crystal  space group  case  functional  calculated E_g [eV]  measured
TlScS₂  P6₃/mmc, hexagonal  under biaxial strain of +1% in the (0001) plane  DFT-LDA  0.62  unstrained TlScS2 (P63/mmc): band gap = 1.51 eV (optical)